Computed values

Crystal	Symmetry	System	Theory	Volume [Å³/atom]	experiment
BaCdAsF	P4/nmm, no. 129	uniaxial [001] strain of +1%	DFT (PBEsol)	22.7	-
Sn₃GeO₈	I4̄2m, no. 121	-	DFT (PBEsol)	10.9	-
PdIrSi	P6̄2m, no. 189	-	PET-OMat-S (machine-learned potential)	14.5	-
SnSi₄C₅	R3m, no. 160	(0001) biaxial strain, ε = +3%	LAK	12.2	-
lead metaniobate (PbNb₂O₆)	R3, no. 146	(0001) biaxial strain, ε = +1%	DFT (PBEsol)	13.7	unstrained PbNb2O6 (R3m): volume 13.62 Å³/atom (diffraction)
LuCu₆Al₆	Immm, no. 71	(001) biaxial strain, ε = -0.8%	DFT (PBE)	14.4	-
CSi₃	P3m1, no. 156	(0001) biaxial strain, ε = +1%	GFN1-xTB (tight binding)	16.5	-
TaVN2	Pmm2	-	DFT (PBE)	9.9	-
Sn₆S₅Se	Amm2, no. 38	pressure: 1 GPa	PET-OMAD-S (machine-learned potential)	22.9	-
ZrHf4N5	I4/mmm	-	DFT (PBE)	11.8	-
CuCo7	Cmm2	-	EAM (force field)	11.2	-
WMo	Ama2, no. 40	(010) biaxial strain, ε = +1.6%	DFT (PBEsol)	16.1	-